Calculated properties

Calculations on Li5PO (P4/mmm) with OFR2 yield an average volume per atom of 10.9 Å^3/atom.

With MS-B86bl, we obtain for orthorhombic Re5Al (Cmmm) an average volume per atom of 14.5 Å^3/atom.

Calculations on orthorhombic Ti2ZnGa3 (Cmmm) (-1% uniaxial strain along [100]) with HISS yield an average volume per atom of 15.0 Å^3/atom.

With rev-vdW-DF2, we obtain for Sn2CdBr6 (P-31m) an average volume per atom of 32.7 Å^3/atom.

With r2SCAN, we obtain for Ni3In (P63/mmc) (-1.6% uniaxial strain along [0001]) an average volume per atom of 12.6 Å^3/atom.

In the lab, unstrained Al6C3N2 (R-3m) shows a volume of 11.08 Å³/atom (diffraction). With GAM, we obtain for rhombohedral Al6C3N2 (R-3m) (-1% uniaxial strain along [1-100]) an average volume per atom of 11.2 Å^3/atom.

With PET-OMat-S (machine-learned potential), we obtain for SmTi2AlN (P4/mmm) an average volume per atom of 17.2 Å^3/atom.

With r2SCAN, we obtain for monoclinic In2Al2BP5 (Cm) (-1.2% biaxial strain in the (010) plane) an average volume per atom of 20.0 Å^3/atom.

With rMS-RPBEl, we obtain for hexagonal Ta4SnC2Se (P-6m2) an average volume per atom of 15.1 Å^3/atom.

Calculations on TaCr2InB4 (Pmmm) with r2SCAN yield an average volume per atom of 10.2 Å^3/atom.

With r2SCAN, we obtain for hexagonal SrAg3Al2 (P6/mmm) (-1.5% uniaxial strain along [0001]) an average volume per atom of 20.6 Å^3/atom.

Calculations on monoclinic HfNb2Sn (P2_1/m) with PET-OMat-S (machine-learned potential) yield an average volume per atom of 20.5 Å^3/atom.